DD-r2SCANH run on zinc aluminum tin oxide (ZnAl2SnO6) (space group R3, rhombohedral), R3 order with 77% unlike pairs finished: computed band gap = 6.06 eV
optB86b-vdW run on niobium molybdenum tin germanide (Nb3Mo3SnGe) (space group R3, rhombohedral) finished: density of states within about 0.2 eV of the Fermi level = 0.414 states/eV per atom
MACE-MPA-0 (machine-learned potential) run on CdAg2GeTe3Se (space group Cm, monoclinic) finished: volume = 31.9 Å³/atom
HSE06 run on ruthenium nickel aluminum silicide (Ru2Ni3Al3Si2) (space group Amm2, orthorhombic), +1% biaxial strain in the (001) plane finished: density of states within about 0.2 eV of the Fermi level = 0.188 states/eV per atom, energy relative to the unstrained cell = 3.014 meV/atom, mean in-plane stress, positive in tension = 3.970 GPa
evGW@r2SCAN run on Ca3SiO (space group Imma, orthorhombic), -1% uniaxial strain along [100] finished: computed band gap = 0.93 eV; vs expt.: unstrained Ca3SiO (Imma): band gap = 0.87 eV (powder, diffuse reflectance)
PET-OMat-S (machine-learned potential) run on scandium gallium aluminum oxide (ScGaAl2O6) (space group P-3m1, trigonal), -1.5% uniaxial strain along [0001] finished: volume = 10.2 Å³/atom
r2SCAN run on BiSr5PO2 (space group Cm, monoclinic) finished: mean electron effective mass = 0.22 m_e
HSE06 run on RuPt (space group P4/mmm), +2.25% shear strain between [001] and [100] finished: computed band gap = 0.00 eV